CaNi4O8 (R-3m), phosphorus substitutional on oxygen (P_O) (site 2 of 2), with 3.12% phosphorus
functional: N12-SX
remark: doubtful
theoretical largest gap near EF: 1.192 eV
theoretical energy separation between the highest filled and lowest empty states: 1.192 eV

Si4CSn2Ge (P-4m2)
functional: HSE06 hybrid DFT
N(E) within ~0.4 eV of EF: 0.145 states/eV per atom

Mg2Y3Sc (P4/mmm)
functional: GGA-PBEsol
N(E) within ~0.2 eV of EF: 1.454 states/eV per atom
G_VRH: 20.59 GPa
aggregate Young's modulus Y (VRH): 53.33 GPa
C11: 63.39 GPa
C12: 32.74 GPa
C13: 39.49 GPa

La2Cu4Zn3In (P-4m2), neutral Cu vacancy (site 2 of 3), 30-atom cell, from the pure elements
functional: WC
remark: doubtful: it includes the strain energy of another functional's geometry
formation enthalpy: 0.66 eV

fergusonite LuNbO4
functional: GGA-PBEsol
harmonic average of the effective mass of holes over crystal directions: 1.740 m_0

Ti4Rh3 (R-3)
functional: DFT-LDA
N(E) within ~0.4 eV of EF: 1.111 states/eV per atom

NiPt (P3m1)
functional: MGGAC
N(E) within ~0.2 eV of EF: 0.677 states/eV per atom
spin polarisation of the electronic states near the Fermi level: -47.74 %
maximum local spin moment: 1.151 Bohr magnetons
lab value: Ni0.5Pt0.5 (alloy, Fm-3m): ordered moment 0.28 μB (for Ni, magnetic diffuse neutron scattering)

WPd2 (I4/mmm)
functional: r2SCAN meta-GGA
N(E) within ~0.4 eV of EF: 0.652 states/eV per atom